{"compound": "CaPtAs", "space_group": "P-6m2", "method": "rMS-RPBEl", "remark": "doubtful", "density of states within about 0.4 eV of the Fermi level [states/eV per atom]": 0.411}
{"compound": "IrCoAl2", "space_group": "P4/mmm", "method": "BEEF-vdW", "volume [Å³ per atom]": 12.9}
{"compound": "ZrNi2Si2", "space_group": "I4/mmm", "system": "Fe at the Ni position, 1 out of 10", "method": "HSE12s", "density of states within about 0.4 eV of the Fermi level [states/eV per atom]": 0.355}
{"compound": "SrAgIn", "space_group": "P-62m", "method": "PET-OMAD-S (machine-learned potential)", "lowest optical phonon at the zone centre (negative if imaginary) [cm⁻¹]": 57.10}
{"compound": "In5AlAs3Sb3", "space_group": "Pm", "system": "neutral H at an interstitial site, 24-atom cell, μi = μi(pure element)", "method": "r²SCAN+D3(BJ)-ATM", "formation energy [eV]": 1.24}
{"compound": "Ta6Fe7 mu phase", "system": "(10-11)-oriented surface, film 4.1 angstroms in thickness", "method": "r²SCAN", "magnetic moment [μB per atom]": 1.31}
{"compound": "CaNiSb2", "space_group": "P4/nmm", "system": "(100)-oriented surface, film 6.5 angstroms in thickness", "method": "PBEsol", "surface energy [J/m²]": 0.85}
{"compound": "AuBi2Te", "space_group": "R-3m", "method": "PBEsol", "remark": "doubtful: it relaxed to a cell whose proportions differ from the given one's by over 8%", "density of states within about 0.2 eV of the Fermi level [states/eV per atom]": 0.520, "mean Fermi velocity [10⁵ m/s]": 10.93, "shear modulus (Hill average) [GPa]": 14.60, "Young's modulus (Hill average) [GPa]": 40.78, "elastic constant C11 [GPa]": 82.74, "elastic constant C12 [GPa]": 44.72}
{"compound": "LiTl2FeF6", "space_group": "Fm-3m", "system": "neutral He at an interstitial site, 30-atom cell, μi = μi(pure element)", "method": "PBEsol", "formation energy [eV]": 1.10}
{"compound": "LaScO3", "space_group": "R-3c", "method": "HSE06+BSE", "refractive index at 589 nm with excitons": 2.200, "experiment": "LaScO3 (Pnma): refractive index = 2.11 (film, ellipsometry at 400 nm)"}
{"compound": "MnInSn", "space_group": "P4/mbm", "method": "BEEF-vdW", "density of states within about 0.4 eV of the Fermi level [states/eV per atom]": 0.657, "spin polarisation near the Fermi level [%]": -29.10, "largest spin moment on one atom [μB]": 2.416}
{"compound": "Ag2GeSiTe4", "space_group": "Fmm2", "method": "PBEsol", "bulk modulus [GPa]": 39}